Computed values

Ta2PdAuAl2 in #12 | PBEsol | lowest optical-branch frequency at the BZ center (negative for an imaginary mode): 58.01 1/cm
CoPd5 in #189 | HSE06 (remark: doubtful: the run may have ended in a false, metastable or unconverged electronic or spin state) | lowest optical-branch frequency at the BZ center (negative for an imaginary mode): -183.1 1/cm
TeN2 in #227, in the WN2 lattice | PET-OMAD-S (machine-learned potential) | lowest optical-branch frequency at the BZ center (negative for an imaginary mode): -334.4 1/cm
Ag3AuTeSe in #146, +1.6% biaxial strain parallel to (0001), zero out-of-plane strain | r²SCAN | lowest optical-branch frequency at the BZ center (negative for an imaginary mode): 42.32 1/cm
Ga5AlN6 in #65, -1% biaxial strain parallel to (001) | PBEsol | lowest optical-branch frequency at the BZ center (negative for an imaginary mode): 145.7 1/cm | mean clamped-ion dielectric constant: 7.516 | n∞ (orientational average): 2.741
LaAg2Al2 in #139, pressure: 1.5 GPa | r²SCAN | lowest optical-branch frequency at the BZ center (negative for an imaginary mode): 65.31 1/cm
Ga2Te2BrI in #8, in the Al2Te2BrI lattice | PET-OMat-S+D3(BJ) (machine-learned potential) | lowest optical-branch frequency at the BZ center (negative for an imaginary mode): 31.14 1/cm
Nb2VAu9 in #164 | r²SCAN | lowest optical-branch frequency at the BZ center (negative for an imaginary mode): 40.40 1/cm
NbNi2Si2 in #139, in the ZrNi2Si2 lattice | HSE06 | lowest optical-branch frequency at the BZ center (negative for an imaginary mode): 97.98 1/cm
Cs3Au2I in #71, in the Cs3Au2Br lattice | r²SCAN | lowest optical-branch frequency at the BZ center (negative for an imaginary mode): 22.52 1/cm
CaAsPN4 in Cc | PBEsol | lowest optical-branch frequency at the BZ center (negative for an imaginary mode): 107.1 1/cm | mean clamped-ion dielectric constant: 4.914 | n∞ (orientational average): 2.217
NaMg3ZnPAs2 in #25 | PBEsol | lowest optical-branch frequency at the BZ center (negative for an imaginary mode): -30.86 1/cm
WC-type ZrS in P-6m2 | PBEsol | lowest optical-branch frequency at the BZ center (negative for an imaginary mode): 318.2 1/cm
Cu2ZnSnS4 in #112 | r²SCAN | lowest optical-branch frequency at the BZ center (negative for an imaginary mode): 66.72 1/cm | average lattice thermal conductivity at room temperature: 9.171 W/mK | basal-plane (⊥ c) lattice thermal conductivity at room temperature: 9.140 W/mK | lattice thermal conductivity κL along c at room temperature: 9.231 W/mK | isotopically pure lattice thermal conductivity κ_pure at room temperature, averaged over x, y and z: 9.266 W/mK; vs measured: Cu2ZnSnS4 (I-4): thermal conductivity = 5.1 W/(m K) (single crystal, 295 K, 3-omega method), thermal conductivity = 4.72 W/(m K) (300 K)
Ti2GeC MAX phase in #194 | PBEsol | lowest optical-branch frequency at the BZ center (negative for an imaginary mode): 98.31 1/cm
MgZnSSe in Pmm2, at 0.5 GPa | PBEsol | lowest optical-branch frequency at the BZ center (negative for an imaginary mode): 73.80 1/cm | average lattice thermal conductivity at room temperature: 13.42 W/mK | isotopically pure lattice thermal conductivity κ_pure at room temperature, averaged over x, y and z: 14.12 W/mK
InZn2 in #12 | LDA | lowest optical-branch frequency at the BZ center (negative for an imaginary mode): 25.32 1/cm
ScSnTe in #129 | r²SCAN | lowest optical-branch frequency at the BZ center (negative for an imaginary mode): 38.10 1/cm
SrGeNb2O8 in #12, -1% biaxial strain parallel to (001) | r²SCAN | lowest optical-branch frequency at the BZ center (negative for an imaginary mode): 53.55 1/cm
YAu2Tl in #225 | LDA | lowest optical-branch frequency at the BZ center (negative for an imaginary mode): 73.94 1/cm
TiPdPtAu in I-4m2 | r²SCAN | lowest optical-branch frequency at the BZ center (negative for an imaginary mode): 123.8 1/cm | phonon contribution to the basal-plane electrical resistivity at room temperature: 13.37 micro-ohm cm | phonon-induced electrical resistivity in the c direction at room temperature: 7.360 micro-ohm cm | e-ph coupling constant: 0.157 | electronic MFP λe (T = 300 K): 14.88 nm
L12 Ni3Co in #221, +1.6% biaxial strain parallel to (001) | PBEsol | lowest optical-branch frequency at the BZ center (negative for an imaginary mode): 190.3 1/cm
TaTi3C4 in #221 | PBEsol | lowest optical-branch frequency at the BZ center (negative for an imaginary mode): 216.4 1/cm | e-ph coupling constant: 0.374 | electronic MFP λe (T = 300 K): 9.384 nm
MgHg2S3 in #44 | r²SCAN | lowest optical-branch frequency at the BZ center (negative for an imaginary mode): 25.45 1/cm | average lattice thermal conductivity at room temperature: 1.290 W/mK | isotopically pure lattice thermal conductivity κ_pure at room temperature, averaged over x, y and z: 1.303 W/mK
Heusler Co2MnSb in Fm-3m, at 1.5 GPa | PBEsol | lowest optical-branch frequency at the BZ center (negative for an imaginary mode): 202.7 1/cm
CaTi2O4-type MgAl2O4, uniaxial [001] strain of +1% | r²SCAN | lowest optical-branch frequency at the BZ center (negative for an imaginary mode): 119.3 1/cm | mean clamped-ion dielectric constant: 3.091 | n∞ (orientational average): 1.758; vs measured: unstrained MgAl2O4 (Fd-3m): electronic permittivity = 2.77 (300 K, infrared reflectance), refractive index = 1.72 (mean index)
Sc3Se2S in Immm | r²SCAN | lowest optical-branch frequency at the BZ center (negative for an imaginary mode): 97.16 1/cm
TiNbTa4 in #216 | HSE06 | lowest optical-branch frequency at the BZ center (negative for an imaginary mode): -92.76 1/cm
SrAg2PbCl6 in #148, pressure: 1.5 GPa | r²SCAN | lowest optical-branch frequency at the BZ center (negative for an imaginary mode): 35.56 1/cm | mean clamped-ion dielectric constant: 3.517 | n∞ (orientational average): 1.875 | extraordinary minus ordinary refractive index: 0.052
tetragonal YNbO4 in I41/a | PBEsol | lowest optical-branch frequency at the BZ center (negative for an imaginary mode): 102.1 1/cm | mean clamped-ion dielectric constant: 4.863 | n∞ (orientational average): 2.205 | extraordinary minus ordinary refractive index: -0.065
NbCoPb in #216, in the NbIrPb lattice | HSE06 | lowest optical-branch frequency at the BZ center (negative for an imaginary mode): 129.9 1/cm
HfV2Rh9 in #164 | PBEsol | lowest optical-branch frequency at the BZ center (negative for an imaginary mode): 95.00 1/cm